{"formula": "AgV3", "sg": "Cmmm", "xc": "DFT-r2SCAN", "volume [Å³ per atom]": 14.3}
{"formula": "AlB2-type hafnium diboride", "sg": "P6/mmm", "xc": "CHGNet 0.3.0 (machine-learned potential)", "volume [Å³ per atom]": 10.0, "expt.": "volume 9.90 Å³/atom (diffraction)"}
{"formula": "Zn6SeSTe4", "sg": "I222", "xc": "DFT-HSE06", "volume [Å³ per atom]": 23.8}
{"formula": "AlMg2Li3Y3La3", "sg": "Imm2", "xc": "DFT-r2SCAN", "volume [Å³ per atom]": 28.3}
{"formula": "MoNbHfN3", "sg": "P312", "xc": "DFT-PBEsol", "volume [Å³ per atom]": 10.7}
{"formula": "Zn2ZrMg", "sg": "Amm2", "xc": "DFT-PBEsol", "volume [Å³ per atom]": 17.6}
{"formula": "Sn3Si5", "sg": "I-42m", "xc": "SevenNet-0 (machine-learned potential)", "volume [Å³ per atom]": 25.3}
{"formula": "W6SiAs", "sg": "Pm-3", "xc": "DFT-HSE06", "volume [Å³ per atom]": 15.0}
{"formula": "Y4CNS2", "sg": "P2/m", "xc": "DFT-PBEsol", "volume [Å³ per atom]": 17.7}
{"formula": "Zn2CdMgBa2Se6", "sg": "C2/m", "case": "-0.8% (010) biaxial strain", "xc": "DFT-r2SCAN", "volume [Å³ per atom]": 25.7}
{"formula": "Pt9MgAl2", "sg": "P-3m1", "xc": "SCAN+rVV10", "volume [Å³ per atom]": 14.2}
{"formula": "Zn6Au2CuNb3", "sg": "Cmmm", "case": "ε_[010] = -1.2%, uniaxial", "xc": "DFT-r2SCAN", "volume [Å³ per atom]": 15.3}
{"formula": "MgAuCuSn", "sg": "F-43m", "xc": "BEEF-vdW", "volume [Å³ per atom]": 19.0}
{"formula": "ordered Ge0.4Sn0.6", "sg": "Imma", "xc": "DFT-r2SCAN", "volume [Å³ per atom]": 30.1}
{"formula": "chalcopyrite AISe", "sg": "I-42d", "case": "+1% (110) biaxial strain", "xc": "DFT-r2SCAN", "volume [Å³ per atom]": 28.3, "expt.": "unstrained AgInSe2 (I-42d): volume 27.00 Å³/atom (diffraction)"}
{"formula": "hafnium(IV) silicate", "sg": "I4_1/amd", "case": "-1.5% (001) biaxial strain", "xc": "OFR2", "volume [Å³ per atom]": 10.5, "expt.": "unstrained HfSiO4 (I41/amd): volume 10.73 Å³/atom (diffraction)"}
{"formula": "ZnNaKS2", "sg": "C2/c", "xc": "DFT-PBEsol", "volume [Å³ per atom]": 24.2}
{"formula": "CsLiSnBr4Cl2", "sg": "C2", "xc": "PBEsol+D3(BJ)", "volume [Å³ per atom]": 32.7}
{"formula": "AlReSi", "sg": "I4mm", "xc": "WC", "volume [Å³ per atom]": 13.5}
{"formula": "CdCuAgGeSeS3", "sg": "P1", "xc": "PET-OMAD-S+D3(BJ) (machine-learned potential)", "volume [Å³ per atom]": 20.8}
{"formula": "Zn2MgF6", "sg": "P-31m", "case": "pressure: 16 GPa", "xc": "PBEsol+D3(BJ)", "volume [Å³ per atom]": 9.8}
{"formula": "Rh7Ti", "sg": "Fm-3m", "case": "+1% (001) biaxial strain", "xc": "DFT-HSE06", "volume [Å³ per atom]": 13.7}
{"formula": "ZrRb2ClI3Br2", "sg": "Cm", "xc": "DFT-HSE06", "volume [Å³ per atom]": 41.0}
{"formula": "ordered Sn0.25Si0.75Pb", "sg": "Amm2", "xc": "MACE-MPA-0 (machine-learned potential)", "volume [Å³ per atom]": 32.1}